Simulation summary

formula  symmetry  experiment  theory  remark  result
SnZrGe2O7  C2  -  mTASK  doubtful  electron effective mass m* 1.12 m_e
vanadium(III) oxide  Immm, No. 71  V2O3 (R-3c): volume 9.88 Å³/atom (diffraction)  PBEsol  -  volume per atom 9.6 Å³ per atom